MoWN2 in Pmm2, no. 25, under uniaxial strain of -0.75% in the [010] direction by r²SCAN => cell volume per atom 10.2 Å³/atom
NaLiSbNbS6 in R3, no. 146, under uniaxial strain of +4.5% in the [0001] direction by GGA-PBE => cell volume per atom 26.5 Å³/atom
MoW3S6Te2 in Pm, no. 6, (001) plane strained biaxially by +1.5% by r2SCAN+D3(BJ) => cell volume per atom 20.5 Å³/atom
Cu4Ni in C2/m, no. 12 by EAM (force field) => cell volume per atom 11.7 Å³/atom
NiFe4 in C2/m, no. 12, (100) plane strained biaxially by +1.5% by GGA-PBE => cell volume per atom 11.8 Å³/atom
NiPtCo2P2 in P-62m, no. 189 by SevenNet-l3i5 (machine-learned potential) => cell volume per atom 12.1 Å³/atom
FeGe2Te2Se in P1, no. 1 by GGA-PBEsol (remark: not the ground state) => cell volume per atom 22.4 Å³/atom
ErCu2Y in Fm-3m, no. 225 by SevenNet-l3i5 (machine-learned potential) => cell volume per atom 20.6 Å³/atom
C14 HfFe2 in P63/mmc by GGA-PBE => cell volume per atom 14.1 Å³/atom
SnTiBa2O6 in P4/mmm, no. 123 by GGA-PBE => cell volume per atom 13.8 Å³/atom
V2YLaO6 in Pmn2_1, no. 31 by SevenNet-0 (machine-learned potential) => cell volume per atom 12.2 Å³/atom
AlBNP in P-6m2, no. 187, under uniaxial strain of +2% in the [11-20] direction by CHGNet 0.3.0+D3(BJ) (machine-learned potential) => cell volume per atom 15.4 Å³/atom
CdZnO2 in P3m1, +2% uniaxial strain along [0001] by PET-OMat-S+D3(BJ) (machine-learned potential) => cell volume per atom 14.3 Å³/atom
omeiite (OsAs2) in Pnnm, no. 58 by MACE-MPA-0+D3(BJ) (machine-learned potential) => cell volume per atom 16.8 Å³/atom; vs measured: volume 16.82 Å³/atom (diffraction)
SnPbK2O3 in C2, no. 5 by SevenNet-l3i5 (machine-learned potential) => cell volume per atom 22.5 Å³/atom
rutile WO2 in P42/mnm, +1.5% biaxial strain in the (001) plane by DFT-LDA => cell volume per atom 11.1 Å³/atom; vs measured: unstrained WO2 (P21/c): volume 11.09 Å³/atom (diffraction)
LaSm in R-3m, no. 166, under uniaxial strain of -0.75% in the [1-100] direction by GGA-PBE => cell volume per atom 37.0 Å³/atom
24R-SiC in R3m by WC => cell volume per atom 10.5 Å³/atom; vs measured: volume 10.37 Å³/atom (24-layer polytype, diffraction)
LuFeBC in P4mm by MACE-MPA-0 (machine-learned potential) => cell volume per atom 11.7 Å³/atom
ZnSiO3 in Imm2, -2.4% biaxial strain in the (100) plane by GGA-PBEsol => cell volume per atom 8.5 Å³/atom; vs measured: unstrained ZnSiO3 (C2/c): volume 11.05 Å³/atom (diffraction)
LiVO2 in R3m by GGA-PBE (remark: doubtful) => cell volume per atom 8.7 Å³/atom
Sc2O3 in R-3c, no. 167 by r²SCAN => cell volume per atom 11.7 Å³/atom; vs measured: Sc2O3 (Ia-3): volume 11.80 Å³/atom (diffraction)
Zr3HfO8 in Amm2, no. 38 by r²SCAN => cell volume per atom 11.2 Å³/atom
Zr3CN in R-3 by PET-MAD-S 1.6 (machine-learned potential) => cell volume per atom 14.9 Å³/atom
ZnLiB2 in P-6m2, no. 187, P = 4 GPa by GGA-PBE => cell volume per atom 10.0 Å³/atom
Bi5SbS6 in P3m1, no. 156 by PBE+D3(BJ) => cell volume per atom 26.4 Å³/atom
Al2CuNi in P4/mmm, no. 123, under uniaxial strain of +1% in the [001] direction by PET-OMat-S (machine-learned potential) => cell volume per atom 12.6 Å³/atom
Si7C in C2/m, no. 12, (001) plane strained biaxially by +1.5% by Tersoff (force field) => cell volume per atom 17.4 Å³/atom
Ni3Sn2Sb2 in C2/m, +1% biaxial strain in the (100) plane by optB88-vdW => cell volume per atom 19.4 Å³/atom
SrCoMn2O6 in C2/m by PBE+U => cell volume per atom 11.1 Å³/atom
TaLaBa2O6 in R-3, no. 148, (0001) plane strained biaxially by +2% by GGA-PBEsol => cell volume per atom 16.3 Å³/atom
MgSnTe2 in P-6m2, no. 187, P = 1 GPa by DFT-LDA => cell volume per atom 36.3 Å³/atom